PBE+D3(BJ) gives Te-site Bi (BiTe) in trigonal Ga4TeSe2S (#156) (1 out of 4) a substitutional energy of 1.07 eV.

DFT-PBEsol predicts that a monoclinic ordered Zr0.5Ti0.5O2(110) slab (#12) (film 3.7 angstroms in thickness) has an ionisation energy of 7.38 eV.

hybrid DFT (HSE06) predicts that a 2D sheet of TiAsCl (remark: doubtful) has a CBM depth below vacuum of 4.00 eV.

rev-vdW-DF2 gives a 2D sheet of rhombohedral Sc2SeTe2 (#166) (1-layer) a cleavage energy E_cl of 0.35 J/m².

DFT-PBE predicts that orthorhombic WTa2Si6 (#21) has a mean atomic volume of 14.3 Å³/atom.

PW91 predicts that rhombohedral BiAlSc2O6 (#146) has a computed band gap E_g of 2.85 eV.

PW91 gives MgZnO2 (P4/mmm) a mean atomic volume of 9.8 Å³/atom.

r2SCAN+rVV10 gives Mo-site Fe (FeMo) in orthorhombic ordered W0.75Mo0.25S2 (#44) (1 out of 4) a net magnetic moment of the simulation cell (spin only) of 2 μB and a maximum site-projected spin moment of 1.503 μB.

DFT (r2SCAN) gives the (11-20) surface of LuAuGe (P63mc) (4.4 Å film) an electron work function of 4.21 eV.

HSE06@PBE gives monoclinic ordered Mg0.25Zn0.75O (#8) a computed largest gap near E_F of 2.976 eV and a computed HOMO-LUMO gap of 2.976 eV. As measured, Mg0.25Zn0.75O (alloy, P63mc) has a band gap of 3.83 eV (film, optical absorption).

DFT (LDA) predicts that Ge-site Al (AlGe) (site 1 of 4) in monoclinic ordered GeS0.25Se0.75 (#6) (12.5% Al doping) (remark: doubtful: the moment doesn't fit the electron count, so bands are partly filled on this k-mesh) has a computed largest gap near E_F of 0.224 eV and a computed HOMO-LUMO gap of 0.000 eV. As measured, GeS0.25Se0.75 (alloy, Pnma) has a band gap of 1.27 eV (nanostructure, diffuse reflectance).

DFT-PBE gives rhombohedral Al2CuAg (#160) a c33 of 181.9 GPa, a c44 of 42.72 GPa, an isotropic Poisson ratio (VRH) of 0.322, a longitudinal wave velocity of the polycrystalline aggregate of 4.953 km s⁻¹, a polycrystalline transverse sound velocity of 2.539 km s⁻¹ and a Debye temperature (elastic) of 338.9 K.

DFT-PBEsol gives In-site Ti (TiIn) in trigonal ordered In0.25Al0.75N (#156) (1 out of 4) (remark: doubtful: the moment doesn't fit the electron count, so bands are partly filled on this k-mesh) a net magnetic moment of the simulation cell (spin only) of 0.875 μB and a maximum site-projected spin moment of 0.233 μB.

DFT-PBE predicts that a trigonal Ga3AsSb2(11-20) slab (#156) (film 4.2 angstroms in thickness) has a CBM depth below vacuum of 3.58 eV.

DFT-PBEsol gives tetragonal RhLi4H4 (#87) a cell length a of 6.216 Å, a calculated density of 2.870 g/cm^3, an average nearest-neighbour interatomic distance of 1.803 Å and a minimum nearest-neighbour distance of 1.700 Å. Measurements on RhLi4H4 (I4/m) find a = 6.36 Å (single crystal, single-crystal X-ray precession photographs) and a density of 2.707 g/cm³ (tetragonal, single crystal, single-crystal X-ray diffraction).

DFT-PBE gives a trigonal NiCdO2(11-20) slab (#156) (film 6.5 angstroms in thickness) a density of electronic states g(E) within roughly 0.2 eV on either side of the Fermi level of 0.354 states/eV per atom, a spin polarisation in the vicinity of the Fermi level of -78.60 % and a maximum site-projected spin moment of 1.548 μB.

DFT (r2SCAN) predicts that Ba substituting for Y in YBiO4 (I41/amd) (1 in 4) has a substitutional energy of 5.64 eV.

DFT-PBE predicts that neutral antisite P on the Al sublattice (PAl) (site 3 of 7) in rhombohedral Al7PAs6 (#160) (56-atom host supercell) has a mean outward relaxation of the nearest neighbours around the defect of 0.043 Å and a largest displacement magnitude among host-lattice atoms of 0.057 Å.

DFT (LDA) predicts that monoclinic ordered Sn0.375Si0.625 (#6) has an E_f of 0.11 eV atom⁻¹.

DFT-PBEsol predicts that the neutral As vacancy (VAs) in trigonal Mg2CaAs2 (#164) (30-atom host supercell) (remark: doubtful) has a net magnetic moment of the simulation cell (spin only) of 0.333 μB and a maximum site-projected spin moment of 0.010 μB.

SevenNet-l3i5+D3(BJ) (machine-learned potential) gives triclinic TiZr2HfO8 (#2) an E_f of -3.31 eV atom⁻¹.

DFT (LDA) predicts that a 2H-ZnSe(10-10) slab (film 13.8 angstroms in thickness) has a computed direct gap E_g,dir of 1.528 eV. When bulk ZnSe (wurtzite, P63mc) is measured, the band gap is 2.8 eV (300 K, direct).

RPBE gives the (0001) surface of alpha-quartz GeO2 (P3221) (7.6 Å film) a CBM depth below vacuum of 5.07 eV.

PBEsol+D3 gives trigonal SbI3 (remark: doubtful: it includes the strain energy of another functional's geometry) an E_f of -0.71 eV atom⁻¹. As measured, SbI3 (R-3) has a formation enthalpy of -100.4 kJ/mol, or -0.2601 eV/atom (hexagonal, 298 K).

PET-OMAD-S (machine-learned potential) predicts that LiAg3Se2 (C2/m) has an ω_max(Γ) of the simulation cell of 248.9 cm⁻¹.

DFT (LDA) predicts that a 2D sheet of rhombohedral Sb2Te3 (#166) (1-layer) has a CBM depth below vacuum of 4.21 eV.

DFT (LDA) predicts that a rhombohedral Cs2O(11-20) slab (#166) (film 8.5 angstroms in thickness) has an ionisation energy of 2.34 eV.

WC predicts that the (111) surface of antifluorite Mg2Ge (Fm-3m) (3.7 Å film) has a computed direct gap E_g,dir of 0.709 eV. In experiments on bulk Mg2Ge (Fm-3m), the smallest direct gap is 1.64 eV.

r2SCAN+rVV10 gives neutral interstitial Cu (Cu_i) in fluorite CdF2 (F-rich limit, 24-atom supercell) (remark: doubtful: it includes the strain energy of another functional's geometry) a defect formation energy of 2.72 eV.

SevenNet-l3i5 (machine-learned potential) predicts that the (100) surface of Pt2GeSi (Pmma) (9.8 Å film) has a specific surface energy of 0.69 J/m².

revPBE gives an orthorhombic SrCO3(110) slab (#62) (film 11.2 angstroms in thickness) a computed direct gap E_g,dir of 3.506 eV.

PBE+D3(BJ) predicts that a neutral S vacancy in 2H-MoS2 (P63/mmc) (24-atom cell) has a mean outward relaxation of the nearest neighbours around the defect of -0.027 Å and a largest displacement magnitude among host-lattice atoms of 0.038 Å.